DFT results

Calculations on La₂AgCd₃ (P6̄m2, no. 187) (in the unit cell of La₂AgIn₃) with r2SCAN yield an electronic density of states near the Fermi level (within about 0.2 eV) of 1.102 states/eV per atom, a Drude ħω_p (rms average over x, y and z) of 3.521 eV, an ab-plane unscreened plasma frequency of 3.443 eV, a bulk resistivity × MFP, directional mean of 15.62 10⁻¹⁶ Ω m² and a basal-plane resistivity scaling figure of merit (ρ_0λ) of 17.25 10⁻¹⁶ Ω m².

Calculations on PtPdAgZn (Pmmm, no. 47) with HSEsol yield an electronic density of states near the Fermi level (within about 0.2 eV) of 0.277 states/eV per atom and an average Fermi velocity of 8.556 10⁵ m/s.

With rMGGAC, we obtain for MgY₃N (Pm3̄m, no. 221) (remark: doubtful: the average over energy may be far from the value at the Fermi level itself, and can even change the other way) an electronic density of states near the Fermi level (within about 0.2 eV) of 0.856 states/eV per atom.

With vdW-DF3-opt2, we obtain for Y₂CuAgSn (Amm2, no. 38) an electronic density of states near the Fermi level (within about 0.2 eV) of 0.717 states/eV per atom.

Calculations on Mg2La2Ag3AuIn2 (C2) (on the lattice of Mg2La2Ag3AuAl2) with TM yield an electronic density of states near the Fermi level (within about 0.2 eV) of 0.709 states/eV per atom.

With LDA, we obtain for ZrZn₂Sb (I4̄m2, no. 119) an electronic density of states near the Fermi level (within about 0.2 eV) of 0.390 states/eV per atom and an average Fermi velocity of 4.994 10⁵ m/s.

With LDA, we obtain for MoSnPtS₆ (Cm, no. 8) an electronic density of states near the Fermi level (within about 0.2 eV) of 0.392 states/eV per atom.

With HSE06, we obtain for NbRuSi (P-6m2) an electronic density of states near the Fermi level (within about 0.2 eV) of 0.373 states/eV per atom and an average Fermi velocity of 7.183 10⁵ m/s.

With PBEsol, we obtain for La₂PdCuGe₂ (P6̄m2, no. 187) an electronic density of states near the Fermi level (within about 0.2 eV) of 0.653 states/eV per atom.

Calculations on AuLi₄ (I4/mmm, no. 139) (in the unit cell of AuMg₄) with HSE06 (remark: doubtful: it relaxed to a cell whose proportions differ from the given one's by over 8%) yield an electronic density of states near the Fermi level (within about 0.2 eV) of 0.321 states/eV per atom.

With HSE06, we obtain for SrCaAg₂Au₂Si₄ (C222, no. 21) (in the unit cell of SrCaAg₂Cu₂Si₄) an electronic density of states near the Fermi level (within about 0.2 eV) of 0.222 states/eV per atom.

With r2SCAN, we obtain for BaCaNi₂Ru₂Ge₄ (C222, no. 21) an electronic density of states near the Fermi level (within about 0.2 eV) of 0.368 states/eV per atom.

Calculations on alpha-Ti (P63/mmc) (+3.6% shear strain between [0001] and [11-20]) with BEEF-vdW yield an electronic density of states near the Fermi level (within about 0.2 eV) of 1.181 states/eV per atom, an average Fermi velocity of 2.569 10⁵ m/s, a strain energy per atom of 3.391 meV/atom and a τ_shear of 1.616 GPa.

Calculations on SnGe₇ (I4̄2m, no. 121) with GFN1-xTB (tight binding) yield an electronic density of states near the Fermi level (within about 0.2 eV) of 0.024 states/eV per atom.

With r2SCAN-L, we obtain for AgSn₂ (R3̄m, no. 166) an electronic density of states near the Fermi level (within about 0.2 eV) of 0.414 states/eV per atom and an average Fermi velocity of 9.690 10⁵ m/s.

With r2SCAN, we obtain for TiVMo₂O₆ (R3, no. 146) (+1.2% (0001) biaxial strain) (remark: doubtful) an electronic density of states near the Fermi level (within about 0.2 eV) of 0.180 states/eV per atom, a spin polarization near the Fermi level of -89.58 %, a largest on-site spin moment of 1.744 μ_B, a strain energy per atom of 1.497 meV/atom and a mean in-plane stress (negative in compression) of 2.121 GPa.

With MN15-L, we obtain for In₄NPAs₂ (P3m1, no. 156) (+3% (101̄0) biaxial strain) an electronic density of states near the Fermi level (within about 0.2 eV) of 0.098 states/eV per atom.

With r2SCAN+rVV10, we obtain for Pt₂Se₃Te (P3m1, no. 156) (uniaxial strain ∥ [11̄00]: +2%, transverse dimensions constant) an electronic density of states near the Fermi level (within about 0.2 eV) of 0.266 states/eV per atom.

With WC, we obtain for tetragonal SrRuO₃ (I4/mcm, no. 140) (+1% (110) biaxial strain) an electronic density of states near the Fermi level (within about 0.2 eV) of 0.522 states/eV per atom, a spin polarization near the Fermi level of -15.62 % and a largest on-site spin moment of 1.071 μ_B. Experiment gives unstrained SrRuO3 (Pnma) an ordered moment of 1.4 μB (for Ru, neutron powder diffraction).

Calculations on Ni₃Ag₃Sn₂ (P6̄m2, no. 187) with HSE06 yield an electronic density of states near the Fermi level (within about 0.2 eV) of 0.360 states/eV per atom.

With r2SCAN+rVV10, we obtain for MgNb2B6 (P6/mmm) an electronic density of states near the Fermi level (within about 0.2 eV) of 0.153 states/eV per atom.

With LDA+SOC, we obtain for VPt (Pm3̄m, no. 221) an electronic density of states near the Fermi level (within about 0.2 eV) of 1.870 states/eV per atom, a largest on-site spin moment of 1.298 μ_B and a largest orbital moment magnitude on any atom of 0.070 μ_B.

With HSE06, we obtain for ScNbCo₄ (F4̄3m, no. 216) (under biaxial strain of +2% in the (110) plane, other dimensions fixed) an electronic density of states near the Fermi level (within about 0.2 eV) of 0.644 states/eV per atom, a strain energy per atom of 13.86 meV/atom and a mean in-plane stress (negative in compression) of 8.520 GPa.

With r2SCAN, we obtain for CaZnGe (F-43m) an electronic density of states near the Fermi level (within about 0.2 eV) of 0.079 states/eV per atom.

Calculations on CSi₃ (P3m1, no. 156) with LDA yield an electronic density of states near the Fermi level (within about 0.2 eV) of 0.219 states/eV per atom and an average Fermi velocity of 5.021 10⁵ m/s.

With LDA (VWN), we obtain for PdAg₃ (P6₃/mmc, no. 194) an electronic density of states near the Fermi level (within about 0.2 eV) of 0.288 states/eV per atom.

With SOGGA, we obtain for Al₄Sb₃As (R3̄m, no. 166) an electronic density of states near the Fermi level (within about 0.2 eV) of 0.401 states/eV per atom.

With PBEsol, we obtain for YMoC₂ (P6₃/mmc, no. 194) (in the unit cell of ScMoC₂) an electronic density of states near the Fermi level (within about 0.2 eV) of 0.392 states/eV per atom.

Calculations on TiMoCN (P4mm, no. 99) with HSE06 yield an electronic density of states near the Fermi level (within about 0.2 eV) of 0.405 states/eV per atom.

With HSE06, we obtain for RuNiAgAl₂ (I4mm, no. 107) (+2.25% (001) biaxial strain) an electronic density of states near the Fermi level (within about 0.2 eV) of 0.257 states/eV per atom.

With SCAN+rVV10, we obtain for TiGaSi (Cmcm, no. 63) an electronic density of states near the Fermi level (within about 0.2 eV) of 0.482 states/eV per atom.

With HSE06, we obtain for V₃NbN₄ (I4/mmm, no. 139) an electronic density of states near the Fermi level (within about 0.2 eV) of 0.547 states/eV per atom.